Simulation summary

SnGe₄Si in P3m1 | MACE-MPA-0 (machine-learned potential) | cell volume per atom: 25 A^3/atom
Pb6SeTe5 in C2/m, +1.2% biaxial strain in the (100) plane | GGA-PBE | cell volume per atom: 35 A^3/atom
GaInO₃ in P6₃/mmc | LDA | cell volume per atom: 11 A^3/atom; vs experiment: volume = 11.42 Å³/atom (diffraction)
Li₂Cl₃ in R3̄c | PET-OMAD-S (machine-learned potential) | cell volume per atom: 18 A^3/atom
FeCs₃F₆ in Fm3̄m | GGA-PBE | cell volume per atom: 22 A^3/atom
rocksalt LaS | optB88-vdW | cell volume per atom: 26 A^3/atom; vs experiment: volume = 24.24 Å³/atom (diffraction)
ZrS₂ in P3̄m1, biaxial ε∥ = -2.25%, (0001) plane | PET-OMat-S+D3(BJ) (machine-learned potential) | cell volume per atom: 21 A^3/atom
Pt₃S₂Se₄ in P3m1 | r²SCAN+D3(BJ)-ATM (remark: doubtful: it relaxed to a cell whose proportions differ from the given one's by over 8%) | cell volume per atom: 21 A^3/atom
Mo₆WTa in Pm, biaxial ε∥ = +1%, (001) plane | PET-OMAD-S (machine-learned potential) | cell volume per atom: 16 A^3/atom
MoHfN₂ in P6̄m2, biaxial ε∥ = -2%, (0001) plane | GGA-PBEsol | cell volume per atom: 10 A^3/atom
AlInSb₂ in P4̄m2, at 8 GPa | MACE-MPA-0+D3(BJ) (machine-learned potential) | cell volume per atom: 28 A^3/atom
WZrC₂ in P6̄m2 | r²SCAN | cell volume per atom: 11 A^3/atom
Ga5P4Sb in Imm2 | PET-MAD-S 1.6 (machine-learned potential) | cell volume per atom: 22 A^3/atom
Mg2SnSiO6 in R3, +3% biaxial strain in the (0001) plane | PBEsol+D3(BJ) | cell volume per atom: 10 A^3/atom
GaN, biaxial ε∥ = +2%, (0001) plane | Tersoff (force field) | cell volume per atom: 12 A^3/atom; vs experiment: unstrained GaN (P63mc): volume = 11.52 Å³/atom (diffraction)
CdPbRb₂I₆ in P4/mmm | AM05 | cell volume per atom: 47 A^3/atom
PtLi₂H₄ in I4/mmm | LDA | cell volume per atom: 9 A^3/atom
AlGa₃N₄ in Cm, biaxial ε∥ = -1%, (010) plane | GGA-PBE | cell volume per atom: 11 A^3/atom
fluorite-type MgF₂, -2% strain applied along the [110] axis | PET-OMAD-S (machine-learned potential) | cell volume per atom: 10 A^3/atom; vs experiment: unstrained MgF2 (P42/mnm): volume = 10.87 Å³/atom (diffraction)
NbTiN₂ in P4/mmm | GGA-PBE | cell volume per atom: 10 A^3/atom
In₄BSc₃N₈ in P3m1 | GGA-PBEsol | cell volume per atom: 14 A^3/atom
MnP-type CrP | SevenNet-0 (machine-learned potential) | cell volume per atom: 12 A^3/atom; vs experiment: volume = 12.47 Å³/atom (diffraction)
Zr4Co2In5 in P2/m, +3% biaxial strain in the (001) plane | GGA-PBE | cell volume per atom: 21 A^3/atom
Cu₂NF in P4̄m2, at 5 GPa | revPBE+D3 | cell volume per atom: 11 A^3/atom
PdTi₃Si₄ in Pm, biaxial ε∥ = +1%, (001) plane | PET-MAD-S 1.6 (machine-learned potential) | cell volume per atom: 15 A^3/atom
GaLiGe in P6₃mc, biaxial ε∥ = +2%, (0001) plane | GGA-PBEsol | cell volume per atom: 18 A^3/atom; vs experiment: unstrained GaLiGe (P63mc): volume = 17.07 Å³/atom (diffraction)
FeNi₃ in I4/mmm | MACE-MPA-0 (machine-learned potential) | cell volume per atom: 11 A^3/atom; vs experiment: FeNi3 (Pm-3m): volume = 11.14 Å³/atom (diffraction)
Al₂PAs in R3m | LDA | cell volume per atom: 21 A^3/atom
spinel FeCr2S4 in Fd-3m, at 2 GPa | GGA-PBE | cell volume per atom: 17 A^3/atom; vs experiment: FeCr2S4 (Fd-3m) at ambient pressure: volume = 17.85 Å³/atom (diffraction)
NbSi₃C₄ in P3m1 | MACE-MPA-0 (machine-learned potential) | cell volume per atom: 11 A^3/atom
fluorite-type SnO₂ in Fm3̄m | r²SCAN | cell volume per atom: 11 A^3/atom; vs experiment: SnO2 (P42/mnm): volume = 11.92 Å³/atom (diffraction)
Ti₂TaHfSi₄ in Pmmm, at 12 GPa | GGA-PBEsol | cell volume per atom: 14 A^3/atom